Simulation summary

Task: estimate the SevenNet-l3i5+D3(BJ) (machine-learned potential) result for Ba<sub>2</sub>HfO<sub>4</sub> [I4/mmm].
Answer: volume 16.8 Å³/atom

Q: What does SevenNet-l3i5 (machine-learned potential) give for Y<sub>2</sub>ScInN<sub>4</sub> [R-3m]?
A: The volume is 13.5 Å³/atom.

Q: What does PET-OMat-S (machine-learned potential) give for MnCoP [P-62m]?
A: The volume is 11.3 Å³/atom.
As measured, MnCoP (Pnma) has a volume of 11.64 Å³/atom (diffraction).

Q: What does PBEsol give for Zn4SSeTe2 [Pm]?
A: The volume is 24.2 Å³/atom.

Q: What does MACE-MPA-0+D3(BJ) (machine-learned potential) give for MoSSe [P6<sub>3</sub>mc]?
A: The volume is 18.8 Å³/atom.

Task: estimate the PET-MAD-S 1.6 (machine-learned potential) result for LuScP<sub>2</sub> [P4/mmm].
Answer: volume 19.9 Å³/atom

Task: estimate the SevenNet-l3i5 (machine-learned potential) result for RuCoSi<sub>2</sub> [P2<sub>1</sub>].
Answer: volume 12.2 Å³/atom

Task: estimate the r²SCAN result for sulvanite-type copper tantalum sulfide.
Answer: volume 20.7 Å³/atom

Q: What does PBEsol give for CoNiSi<sub>4</sub> [Pmmn]?
A: The volume is 12.6 Å³/atom.

Task: estimate the r2SCAN+D3(BJ) result for antimony phosphate [P2<sub>1</sub>/m].
Answer: volume 13.4 Å³/atom

Q: What does PBEsol give for Ge3SiO8 [P2/m]?
A: The volume is 9.1 Å³/atom.

Q: What does PET-OMat-S (machine-learned potential) give for FeCoB [Ima2]?
A: The volume is 8.9 Å³/atom.